Simulation summary

Ni$_{3}$AuO [No. 221], Cl substitutional on O, 1 in every 7 substituted
functional: SOGGA
density of states within about 0.4 eV of the Fermi level: 1.382 states/eV per atom

ZnPbF$_{6}$ [No. 148]
functional: r2SCAN
volume: 14 Å³ per atom
observed: volume = 13.86 Å³/atom (diffraction)

CaInClBr2 [Cmcm], neutral Cl vacancy, 30-atom cell
functional: rVV10
net spin moment of the cell: 1 μB
largest spin moment on one atom: 0.141 μB

Nb$_{8}$Mo$_{6}$FeNi [No. 69]
functional: PBEsol
formation energy: -0.1 eV per atom

NbPt$_{4}$Pd$_{2}$(110) surface [No. 12], slab thickness = 10.7 Å
functional: optPBE-vdW
remark: doubtful: it includes the strain energy of another functional's geometry
surface energy: 1.9 J/m²

CuHg$_{2}$AlSe$_{4}$ [No. 82], In substitutional on Al, 1 in every 4 substituted
functional: rVV10
computed gap between filled and empty levels: 0.000 eV

RhNiP(100) surface [No. 129], slab thickness = 3.5 Å
functional: LDA
remark: doubtful: it includes the strain energy of another functional's geometry
surface energy: 2.0 J/m²

Sc$_{3}$Ru$_{2}$Pt(110) surface [No. 123], slab thickness = 9.1 Å
functional: PBEsol
computed band gap: 0.0 eV

TiSe$_{2}$ [No. 12], Ta substitutional on Ti, 1 in every 12 substituted
functional: rev-vdW-DF2
remark: doubtful: it includes the strain energy of another functional's geometry
substitution energy: 0.9 eV

PtNi$_{5}$Al$_{6}$(010) surface [No. 65], slab thickness = 12.3 Å
functional: HISS
remark: doubtful: it includes the strain energy of another functional's geometry
surface energy: 1.9 J/m²

InGa3AsSb3 [Cm], neutral Sb vacancy (next to 5 Ga and 2 Sb), 32-atom cell, from the pure elements
functional: r2SCAN+SOC
remark: doubtful: it includes the strain energy of another functional's geometry
formation energy: 0.3 eV

SrH$_{4}$N$_{2}$ [No. 141]
functional: PBEsol
formation energy: -0.6 eV per atom
observed: formation enthalpy = -83.2 kcal/mol (298 K)

Ba$_{6}$PdN [No. 148]
functional: AM05
density of states within about 0.4 eV of the Fermi level: 0.862 states/eV per atom

Ti5TaAl6 [Cmmm], neutral Al-on-Ti antisite (next to 8 Al, 1 Ta and 3 Ti), 36-atom cell
functional: v2-sregTM
density of states within about 0.4 eV of the Fermi level: 0.723 states/eV per atom

HgZn$_{3}$S$_{4}$ [No. 160]
functional: vdW-DF3-opt2
computed widest gap near the Fermi level: 0.310 eV
computed gap between filled and empty levels: 0.310 eV

In$_{5}$GaAs$_{5}$Sb [No. 8]
functional: HSE06
computed widest gap near the Fermi level: 0.390 eV
computed gap between filled and empty levels: 0.390 eV

beta-MoSi2 [P6222], V substituting for Si, 1 in 18
functional: PBEsol
computed gap between filled and empty levels: 0.000 eV

Heusler NbCo$_{2}$Al [No. 225], Ir substitutional on Co, 1 in every 16 substituted
functional: PBEsol+DMFT
largest lasting moment of a d shell in the paramagnet: 0.658 μB
largest instantaneous moment of a d shell: 1.710 μB

GaBP$_{2}$ [No. 156], Si substitutional on B (site 2 of 2), 1 in every 8 substituted
functional: PBEsol+D3(BJ)
remark: doubtful: it includes the strain energy of another functional's geometry
substitution energy: 0.1 eV

Mg$_{3}$Pt$_{12}$Bi [No. 123], neutral Pt-site vacancy (site 1 of 5), pure-element reservoirs, 32-atom supercell
functional: r2SCAN+D3(BJ)+SOC
remark: doubtful: it includes the strain energy of another functional's geometry
formation energy: 2.3 eV

AuCu$_{4}$ [No. 71], neutral Au on the Cu site (next to 1 Au and 11 Cu), supercell size: 35 atoms, chemical potential limit: Cu-rich
functional: PET-OMAD-S (machine-learned potential)
formation energy: -0.1 eV

In3AlAsSb3 [Pmm2], Ge substituting for Al, 1 in 4
functional: SevenNet-l3i5 (machine-learned potential)
substitution energy: 0.9 eV

Sr$_{7}$Pd$_{2}$Ag$_{2}$ [No. 44], neutral Sr-site vacancy (next to 3 Ag and 2 Pd), pure-element reservoirs, 33-atom supercell
functional: PBEsol
remark: doubtful: a label or description may not fit the structure that was computed
formation energy: 1.3 eV

Cs2CuAs [Cmcm]
functional: PET-MAD-S 1.6 (machine-learned potential)
formation energy: -0.4 eV per atom